| formula | symmetry | case | method | theoretical energy band gap [eV] | measured |
|---|---|---|---|---|---|
| fluorite-type MgF2 | - | - | GW (G0W0 from PBE) | 10.08 | MgF2 (P42/mnm): band gap = 12.4 eV (reflectance) |
| monoclinic InAuCa6 | No. 12 | - | DFT-PBEsol | 0.00 | - |
| monoclinic ordered TiSi0.75Ge0.25 | No. 10 | ε_biax = +1% in the (001) plane | DFT-r2SCAN | 0.00 | - |
| GeSb2Se2Te2 | - | sheet | DFT-PBE | 0.41 | - |
| trigonal ScGaBN3 | No. 156 | at the lattice parameters of GaAlBN3 | DFT-r2SCAN | 2.97 | - |
| trigonal Mg4GeSiO8 | No. 156 | - | revPBE | 3.59 | - |
| trigonal Sn2GeTe3 | No. 164 | - | B3LYP | 0.77 | - |
| monoclinic InS | No. 12 | - | PBE+D3(BJ) | 0.76 | InS (Pnnm): band gap = 1.9 eV (single crystal, 300 K, optical measurements) |
| monoclinic NbAlN2Br2 | No. 6 | ε_biax = +1% in the (100) plane | PBE0@PBE | 3.15 | - |
| TaNbO5 | Pm | - | DFT-r2SCAN | 2.17 | - |
| SbB5N6 | P-6m2 | - | optB88-vdW | 0.00 | - |
| rhombohedral WMnF6 | No. 148 | ε_biax = -1.6% in the (0001) plane | DFT-PBE | 0.00 | - |
| RbTiOSe | Pmm2 | - | DFT-r2SCAN | 0.17 | - |
| PtAs2 | I4/mmm | - | PBE+D3(BJ) | 0.00 | PtAs2 (Pa-3): band gap = 0.8 eV (thermal gap) |
| monoclinic BiSbSeTe2 | No. 12 | ε_biax = -1.5% in the (100) plane | r2SCAN+D3(BJ) | 0.20 | - |
| Zr10Pb7 | P-31m | - | BLYP | 0.00 | - |
| trigonal Zn3SeTe2 | No. 156 | - | GW (G0W0 from PBE) | 1.05 | - |
| tetragonal NbZrSrKO6 | No. 129 | ε_biax = +1.5% in the (001) plane | DFT-r2SCAN | 1.37 | - |
| WSSe | P3m1 | +1.6% biaxial strain in the (0001) plane | HSE06@PBE | 0.97 | WSSe (P3m1): optical gap = 1.84 eV (film, 1 layer, photoluminescence band centre) |
| α-SnO | P4/nmm | +3.6% biaxial strain in the (001) plane, other dimensions held | DFT (LDA) | 0.65 | unstrained SnO (P4/nmm): band gap = 0.7 eV |
| trigonal ordered ZrS1.6Se0.4 | No. 164 | at the lattice parameters of Sn5S8Se2 | DFT-PBEsol | 0.42 | - |
| ZrO2 | P42/nmc | - | mBJ | 5.11 | band gap = 5.8 eV (tetragonal) |
| trigonal MoCoTa | No. 156 | - | RPBE | 0.00 | - |
| orthorhombic Na4AgCl5 | No. 71 | ε_biax = -4.5% in the (001) plane | PBE0@PBE | 4.91 | - |